Calculated properties

DFT-LDA run on CaPtGeSi2 (I4mm), (100) surface, 10.7 Å film finished: vacuum work function = 4.3 eV
HSE run on CuIrS2, (11-20) film, about 14 Å thick (on the ordered crystal's own axes) finished: calculated lowest direct band-gap energy E_dir = 1.185 eV
DFT-LDA run on MgCd₂S₃ (Cm), neutral vacant S site (VS) (site 2 of 6), 36-atom simulation cell, with respect to the elemental phases (remark: doubtful: it includes the strain energy of another functional's geometry) finished: energy of formation = 3.1 eV
MEAM (force field) run on CoNi (C2/m) finished: cell volume per atom = 11 Å³ per atom
SevenNet-0 (machine-learned potential) run on Cs₂PdTeO₆(112̄0) slab (P3̄m1), 9.6 Å slab finished: surface energy σ = 0.2 J m-2
rev-vdW-DF2 run on Sc₂Ni₄GaGe₃ (P4̄m2), substitutional Sn impurity at the Ga site (SnGa), 1 of 4 replaced finished: D(E) averaged from about 0.4 eV below to about 0.4 eV above EF = 0.616 states/eV per atom
r²SCAN run on ε-TiO, substitutional Mg impurity at the Ti site (MgTi) (6-fold site), 1 of 18 replaced finished: lattice parameter a = 4.990 Å, length of lattice vector c = 2.857 Å, mean dopant-site bond length (CN = 6) = 2.094 Å, volumetric strain based on volume per atom = 0.091 %
PET-OMat-S (machine-learned potential) run on SrCa₂Zn₅Ga₄ (C2) finished: cell volume per atom = 20 Å³ per atom
GGA-PBEsol run on YbCo₂Si₂ (Fmmm) (remark: doubtful) finished: D(E) averaged from about 0.4 eV below to about 0.4 eV above EF = 2.335 states/eV per atom
DD-r2SCANH run on ZnCd₃O₈ (R3̄) finished: calculated VBM–CBM gap = 4.3 eV
r²SCAN run on Heusler Rh₂CuSn finished: lattice parameter a = 6.154 Å; vs measured: a = 6.146 Å (diffraction)
HSE run on Mg₃S₂Se(100) slab (Immm), 5.6 Å slab finished: calculated lowest direct band-gap energy E_dir = 1.452 eV